{"compound": "TiMnPdCd", "space_group": "Pmmm", "system": "-0.75% biaxial strain in the (010) plane", "method": "GGA-PBEsol", "remark": "doubtful", "a-axis length [Å]": 3.529, "lattice constant b [Å]": 4.056, "lattice parameter c [Å]": 4.204, "density [g/cc]": 8.874, "avg. NN distance r_NN [Å]": 2.688, "shortest Ti–X distance (X in the first shell) [Å]": 2.688}
{"compound": "trigonal Ti3STe5", "space_group": "P3m1", "method": "r²SCAN+D3(BJ)", "a-axis length [Å]": 3.699, "lattice parameter c [Å]": 19.64, "density [g/cc]": 5.807, "avg. NN distance r_NN [Å]": 2.686, "shortest Te–X distance (X in the first shell) [Å]": 2.749, "maximum first-shell Te–neighbour separation r_max [Å]": 2.807}
{"compound": "tetragonal WTa2Ge2", "space_group": "P4/mbm", "system": "ε_biax = +1.5% in the (001) plane", "method": "r²SCAN", "a-axis length [Å]": 6.785, "lattice parameter c [Å]": 3.535, "density [g/cc]": 14.10, "avg. NN distance r_NN [Å]": 2.615, "shortest W–X distance (X in the first shell) [Å]": 2.631, "maximum first-shell W–neighbour separation r_max [Å]": 2.631}
{"compound": "trigonal Pb4Sn5Si3", "space_group": "P3m1", "system": "1 GPa", "method": "r²SCAN", "a-axis length [Å]": 4.474, "lattice parameter c [Å]": 22.39, "density [g/cc]": 6.447, "avg. NN distance r_NN [Å]": 2.700, "shortest Pb–X distance (X in the first shell) [Å]": 2.695, "maximum first-shell Pb–neighbour separation r_max [Å]": 2.977}
{"compound": "rhombohedral Cu4BaAs2", "space_group": "R-3m", "system": "ε_biax = -1.6% in the (0001) plane", "method": "r²SCAN", "a-axis length [Å]": 4.124, "lattice parameter c [Å]": 24.98, "density [g/cc]": 7.330, "avg. NN distance r_NN [Å]": 2.559, "shortest Cu–X distance (X in the first shell) [Å]": 2.434, "maximum first-shell Cu–neighbour separation r_max [Å]": 3.073, "measured": "unstrained Cu4BaAs2 (R-3m): a = 4.234, c = 24.475 Å (diffraction)"}
{"compound": "trigonal GeIn4STe6", "space_group": "P-3m1", "method": "r²SCAN+rVV10", "a-axis length [Å]": 4.186, "lattice parameter c [Å]": 23.31, "density [g/cc]": 6.242, "avg. NN distance r_NN [Å]": 2.881, "shortest Ge–X distance (X in the first shell) [Å]": 2.945, "maximum first-shell Ge–neighbour separation r_max [Å]": 2.945}
{"compound": "V2Ru", "space_group": "I4/mmm", "method": "r²SCAN", "a-axis length [Å]": 2.962, "lattice parameter c [Å]": 9.024, "density [g/cc]": 8.513, "avg. NN distance r_NN [Å]": 2.568}
{"compound": "Xe", "space_group": "P63/mmc", "system": "at 8 GPa", "method": "HSE06+D3", "a-axis length [Å]": 3.743, "lattice parameter c [Å]": 6.116, "density [g/cc]": 5.877, "avg. NN distance r_NN [Å]": 3.743, "average nearest-neighbor distance at the 12-coordinate Xe site [Å]": 3.744, "measured": "Xe (solid, Fm-3m) at ambient pressure: density 3.78 g/cm³ (solid, cryogenic)"}
{"compound": "orthorhombic Zn3IrTa4", "space_group": "Pmmm", "method": "r²SCAN", "a-axis length [Å]": 3.979, "lattice constant b [Å]": 3.986, "lattice parameter c [Å]": 7.956, "density [g/cc]": 14.63, "avg. NN distance r_NN [Å]": 2.798}
{"compound": "hexagonal Fe5Si", "space_group": "P-62m", "system": "ε_biax = -0.5% in the (0001) plane", "method": "GGA-PBEsol", "a-axis length [Å]": 4.202, "lattice parameter c [Å]": 3.980, "density [g/cc]": 8.384, "avg. NN distance r_NN [Å]": 2.420, "shortest Si–X distance (X in the first shell) [Å]": 2.426, "maximum first-shell Si–neighbour separation r_max [Å]": 2.429}
{"compound": "orthorhombic HgSr2AsSb", "space_group": "Cmc21", "method": "HSE", "a-axis length [Å]": 4.608, "lattice constant b [Å]": 16.99, "lattice parameter c [Å]": 7.996, "density [g/cc]": 6.075, "avg. NN distance r_NN [Å]": 2.938, "shortest Hg–X distance (X in the first shell) [Å]": 2.757}
{"compound": "tetragonal ZnCd6MgS8", "space_group": "P-42m", "method": "HSE", "a-axis length [Å]": 5.798, "lattice parameter c [Å]": 11.61, "density [g/cc]": 4.345, "avg. NN distance r_NN [Å]": 2.463, "shortest S–X distance (X in the first shell) [Å]": 2.372, "maximum first-shell S–neighbour separation r_max [Å]": 2.549}
{"compound": "monoclinic Al2Ga3N4Sb", "space_group": "Cm", "method": "r²SCAN", "a-axis length [Å]": 11.41, "lattice constant b [Å]": 3.225, "lattice parameter c [Å]": 8.406, "density [g/cc]": 5.471, "avg. NN distance r_NN [Å]": 2.013, "angle between the a and c axes of the conventional cell [deg]": 120.1}
{"compound": "Sb2S7", "space_group": "P-1", "method": "r²SCAN+D3(BJ)", "a-axis length [Å]": 6.637, "lattice constant b [Å]": 6.659, "lattice parameter c [Å]": 10.87, "density [g/cc]": 3.281, "avg. NN distance r_NN [Å]": 2.253, "shortest Sb–X distance (X in the first shell) [Å]": 2.358}
{"compound": "rhombohedral Al3B4N7", "space_group": "R3m", "method": "r²SCAN", "a-axis length [Å]": 2.810, "lattice parameter c [Å]": 48.25, "density [g/cc]": 3.356, "avg. NN distance r_NN [Å]": 1.619, "shortest B–X distance (X in the first shell) [Å]": 1.520, "maximum first-shell B–neighbour separation r_max [Å]": 1.708}
{"compound": "orthorhombic Al12W2NbTi", "space_group": "Pmmm", "system": "ε_[100] = +0.5%, uniaxial", "method": "r²SCAN", "a-axis length [Å]": 3.823, "lattice constant b [Å]": 7.605, "lattice parameter c [Å]": 8.391, "density [g/cc]": 5.665, "avg. NN distance r_NN [Å]": 2.689, "shortest Al–X distance (X in the first shell) [Å]": 2.674}